Calculated properties

## Mn12Ni9Tl2P6 (space group Fm-3m)
GGA-PBE results
largest spin moment on one atom: 0.000 μB

## Ba2LaRuO6 (space group R-3)
GGA-PBEsol results
largest spin moment on one atom: 1.887 μB
experiment: Ba2LaRuO6 (P-1): ordered moment = 1.96 μB (powder, for Ru, neutron diffraction)

## BaMnNiF$_7$ (space group C2)
r²SCAN results
largest spin moment on one atom: 3.750 μB

## ZrMnAs (space group Pnma)
GGA-PBE results
largest spin moment on one atom: 2.250 μB

## HfMoTi$_2$O$_8$ (space group P422)
GGA-PBEsol results
largest spin moment on one atom: 1.528 μB

## monoclinic titanium niobium iodide TiNbI8 (space group C2)
LDA results
largest spin moment on one atom: 0.569 μB

## NiSb2VO6 (space group P21/c)
r²SCAN results
largest spin moment on one atom: 1.670 μB

## MnZnOS (space group P3m1), -2.25% uniaxial strain along [0001]
LDA+U results
largest spin moment on one atom: 4.523 μB

## HgMnS$_2$ (space group Cm), -0.8% biaxial strain in the (001) plane
GGA-PBE results
largest spin moment on one atom: 4.146 μB
energy relative to the unstrained cell: 0.857 meV/atom
mean in-plane stress, positive in tension: -0.634 GPa

## Fe$_3$Co$_2$Ni (space group P4/mmm), +2% uniaxial strain along [001]
GGA-PBE results
largest spin moment on one atom: 2.708 μB

## ordered MnS$_{0.5}$Se$_{0.5}$ (space group C2/m)
GGA-PBEsol results
largest spin moment on one atom: 4.044 μB

## RbBe$_3$CoF$_9$ (space group P$\bar{6}$c2)
PBE+U results
largest spin moment on one atom: 2.820 μB